Simulation summary

HfAuIn (P-6m2) was studied in TM (remark: doubtful), where its N(E) within ~0.4 eV of EF equals 0.486 states/eV per atom.
Within WC, the (100) surface of Mg8Bi (I4/mmm) (4.9 Å film) is found to have a work function of 2.86 eV.
the (100) HfTaN surface (P4/nmm, No. 129) (6.5 Å thick film) was studied in r²SCAN, where its average nearest-neighbour interatomic distance equals 2.123 Å, its geometric slab thickness excluding atomic radii equals 5.113 Å and its min. internuclear distance equals 1.990 Å.
Within DFT-LDA, a neutral Sr-on-Ba antisite defect (site 1 of 2) in Ba₂SrPbSe₄ (P2/m, No. 10) (32-atom supercell, referenced to the pure elements) (remark: doubtful: it includes the strain energy of another functional's geometry) is found to have an energy of formation of 0.19 eV.
A neutral Zn vacancy (site 5 of 5) in La₂Zn₇Ga (P-4m2, No. 115) (30-atom supercell, referenced to the pure elements) was studied in OFR2 (remark: doubtful: it includes the strain energy of another functional's geometry), where its energy of formation equals 1.42 eV.
Pb₄Hf₃TiO₁₂ (Pm, No. 6) was studied in GAM, where its relative permittivity εr (electronic contribution, averaged over directions) equals 5.759 and its static refractive index n(0) averaged over directions equals 2.400.
Within SevenNet-l3i5 (machine-learned potential), ZrRuSi (P2₁/m, No. 11) (remark: doubtful: it relaxed to a cell whose proportions differ from the given one's by over 8%) is found to have a volume of 16.4 Å3/atom. Measurements on ZrRuSi (P-62m) find a volume of 15.78 Å³/atom (diffraction).
A Sb-for-Se substitution in Ba₅Bi₂OSe (P4/mmm, No. 123) (1 out of 4) was studied in HSE, where its theoretical maximum gap around the Fermi energy equals 1.190 eV and its theoretical E_LUMO − E_HOMO equals 0.000 eV.
Within r²SCAN+rVV10+SOC, the (11-20) surface of BaMgCu2 (P63/mmc) (9.0 Å film) is found to have a N(E) within ~0.2 eV of EF of 0.553 states/eV per atom.
An atomically thin sheet of Y₂CBr₂ (R-3m, No. 166) (2L) was studied in HSEsol+SOC, where its theoretical energy band gap equals 1.51 eV.
Within optPBE-vdW, MgCoO₃ (R-3, No. 148) is found to have a theoretical energy band gap of 0.00 eV.
A neutral N vacancy in Ti₃AlN₂ (P6₃/mmc, No. 194) (48-atom supercell, referenced to the pure elements) was studied in GGA-PBEsol, where its energy of formation equals 3.82 eV.
Within HISS, Ag2CO3 (P21/m) is found to have a theoretical maximum gap around the Fermi energy of 2.891 eV and a theoretical E_LUMO − E_HOMO of 2.891 eV. In the lab, it shows a band gap of 2.5 eV (monoclinic).
Within DD-RSH-CAM, In₂CrAlO₆ (R3, No. 146) is found to have a largest single-site spin moment (m_max) of 2.658 μ_B.
Within GGA-PBEsol, the (010) Zr₂VCN₂ surface (Imm2, No. 44) (6.7 Å thick film) is found to have a magnetic moment of 0.07 μB per atom.
Within HISS, a (010)-oriented film of Fe₂P₂O₇ (~12 Å thick, outermost Fe replaced by Sn) (remark: doubtful) is found to have a conduction band minimum below the vacuum level of 1.87 eV.